WMoS3Se in P3m1 by GFN1-xTB (tight binding) (remark: doubtful: it relaxed to a cell whose proportions differ from the given one's by over 8%) => calculated band gap 0.71 eV
WVO4 in P2/m by DFT-HSE06 => calculated band gap 0.00 eV
Sb2Se2Te in R-3m, +3% biaxial strain in the (0001) plane by GW (G0W0@PBE) => calculated band gap 0.25 eV
TiTaW2Co12 in Amm2 by DFT (LDA) => calculated band gap 0.00 eV
carbon in Ia-3 by HSE06@PBE => calculated band gap 3.64 eV [observed: C (phase not stated): band gap 5.4 eV]
Pb4S3Se in Pmmm by DFT-PBEsol (remark: doubtful: the gap is so narrow that the bands may be crossed or inverted) => calculated band gap 0.13 eV
Cd8Se7Te in C2/m by HSEsol => calculated band gap 0.00 eV
SnGe2Si2 in R3m by r²SCANh => calculated band gap 0.45 eV
ScAlN2 in Cm by DFT (LDA) => calculated band gap 1.22 eV
Bi2Sb2Se3Te3 in Cm, +3% (001) biaxial strain by HSE06@PBE => calculated band gap 0.21 eV
Cu3F2Br4 in I4/mmm by DFT (LDA) => calculated band gap 0.00 eV
lead metaantimonate in R-3m by DFT-PBEsol => calculated band gap 2.09 eV [observed: PbSb2O6 (P-31m): band gap 3.54 eV (powder, UV-vis diffuse reflectance)]
paraelectric SbSI in Pnma, +1.2% uniaxial strain along [010] by HSE06@PBE => calculated band gap 2.27 eV [observed: unstrained SbSI (paraelectric orthorhombic Pnma): band gap 1.89 eV (single crystal, 300 K, optical absorption spectroscopy)]
ScGaN2 in R-3m by DFT-HSE06 => calculated band gap 2.66 eV
LuYTa2O8 in C2, on the lattice of LaYTa2O8 by PBE0+D3(BJ) => calculated band gap 6.42 eV
Ta3VO10 in Amm2, +1.6% biaxial strain in the (001) plane, other dimensions held by DFT-PBEsol => calculated band gap 1.81 eV
Al2B2N3As in P3m1 by TPSS => calculated band gap 0.00 eV
CoAuSn8 in C222, in the PdAuSn8 lattice by PW91 => calculated band gap 0.00 eV
cubic barium titanate in Pm-3m, [110] axis strained uniaxially by +1% by HSE03 => calculated band gap 2.83 eV [observed: unstrained BaTiO3 (Pm-3m): band gap 3.41 eV (thermal gap from high-temperature equilibrium conductivity (above 600 C), conductivity minimum vs PO2)]
Hf2Ti3N5 in C2/m, +1.5% uniaxial strain along [001] by rSCAN => calculated band gap 0.00 eV
ZrSn2SSe5, freestanding sheet, in the TiSn2SSe5 lattice by rev-vdW-DF2 => calculated band gap 0.00 eV
LuTiSi2O7 in C2/c by DFT-PBEsol => calculated band gap 0.00 eV
Mg2ZnCl6 in C2/m, +1% (001) biaxial strain by HSE06@PBE => calculated band gap 6.01 eV
Ga4Se3S in P3m1 by r²SCAN+D4 => calculated band gap 1.38 eV